Task: estimate the GGA-PBEsol result for Cu3Ti2Mg (space group P4/mmm, tetragonal) (remark: without LO-TO splitting).
Answer: maximum zone-center phonon frequency (no LO-TO splitting) 260 1/cm

Q: What does r²SCAN give for ZnCd2MgTe4 (space group Pmm2, orthorhombic)?
A: The m_h* (harmonic average over directions) is 0.287 m₀.

Task: estimate the DD-PBE0 result for RbCN (space group Pmmn, orthorhombic).
Answer: calculated electronic band gap 10.00 eV

Q: What does HSE give for W2NiAl3 (space group R-3m) (-4.5% uniaxial strain along [0001])?
A: The calculated electronic band gap is 0.00 eV.

In the lab, ScPdGe (P-62m) shows a band gap of 0 eV (a metal, no gap).
Task: estimate the HSE result for ScPdGe (space group P-62m).
Answer: calculated electronic band gap 0.00 eV

Task: estimate the r²SCAN result for ordered Mg0.4Zn0.6Se (space group I-4m2, tetragonal).
Answer: lowest Γ-point phonon frequency excluding acoustic modes (imaginary reported as negative) 45.67 1/cm, orientationally averaged electronic relative permittivity ε_r,∞ 5.431 and isotropically averaged refractive index n(λ → ∞) 2.330

Q: What does HSE give for Ga2Cu3Ni (space group P-3m1, trigonal)?
A: The lowest Γ-point phonon frequency excluding acoustic modes (imaginary reported as negative) is 54.08 1/cm.

Task: estimate the r²SCAN result for Sn5InNi2Sr2 (space group Amm2, orthorhombic).
Answer: E_form -0.44 eV/atom

Task: estimate the r²SCAN result for Hf2ZrGa3Al6 (space group Fmmm) (at 2 GPa).
Answer: DOS within ~0.4 eV of E_F 0.285 states/eV per atom

Task: estimate the GGA-PBEsol result for AlCu5Ag2 (space group I4/mmm, tetragonal).
Answer: intrinsic resistivity at 300 K 4.5 μΩ-cm

Task: estimate the TASK result for Al2CO (space group P-4m2, tetragonal).
Answer: m_h* (harmonic average over directions) 0.706 m₀

Q: What does GGA-PBEsol give for Ta4Zr3HfN4 (space group I4mm, tetragonal)?
A: The mean atomic volume is 14.1 Å^3/atom.

Q: What does HISS give for CsRb2MnO4 (space group I-4) (on the lattice of CsRb2ReO4)?
A: The calculated electronic band gap is 4.54 eV.

Q: What does BLYP+D3 give for stannite SnCdCu2Se4 (space group I-42m, tetragonal) (+4.5% uniaxial strain along [001]) (remark: without LO-TO splitting)?
A: The maximum zone-center phonon frequency (no LO-TO splitting) is 228 1/cm.

Q: What does r²SCAN give for NbBiBa2O6 (space group R-3, rhombohedral)?
A: The lattice parameter along the a axis is 6.095 Å, the lattice constant c is 14.71 Å, the volumetric mass density is 7.079 g/cm^3 and the average nearest-neighbor distance is 2.178 Å.

Task: estimate the HSE03 result for Ti6Zr3CN2 (space group C2/m, monoclinic).
Answer: mean atomic volume 15.2 Å^3/atom

Task: estimate the HSE06+D3(BJ) result for NaGaSTe (space group P-3m1).
Answer: E_form -0.26 eV/atom

Task: estimate the GGA-PBEsol result for Ti3Si (space group Pm-3n) (on the lattice of V3Si).
Answer: average nearest-neighbor distance 2.393 Å and mean distance between the titanium site and the 14 closest atoms 2.702 Å

Q: What does GW (G0W0 from r²SCAN) give for Ga2Ag2SeSTe2 (space group C2, monoclinic) (-0.5% biaxial strain in the (001) plane)?
A: The calculated electronic band gap is 1.50 eV.

Task: estimate the r²SCAN-L result for Lu3MgC (space group Pm-3m, cubic).
Answer: DOS within ~0.2 eV of E_F 0.981 states/eV per atom

Task: estimate the r²SCAN result for Rb3TeH (space group Pm-3m, cubic).
Answer: low-frequency dielectric constant 10.2

Task: estimate the rMS-RPBEl result for CaLaIr (space group I4mm).
Answer: E_form -0.33 eV/atom

Task: estimate the GGA-PBEsol result for Zn2Cd3STe4 (space group Cm, monoclinic) (-3.6% biaxial strain in the (010) plane, other dimensions held).
Answer: energy difference ΔE with respect to the unstrained lattice 28.45 meV per atom and mean in-plane stress σ_∥ (positive = tensile) -4.618 GPa

Task: estimate the GGA-PBEsol result for AlPd2Ba (space group P63/mmc, hexagonal).
Answer: E_form -0.69 eV/atom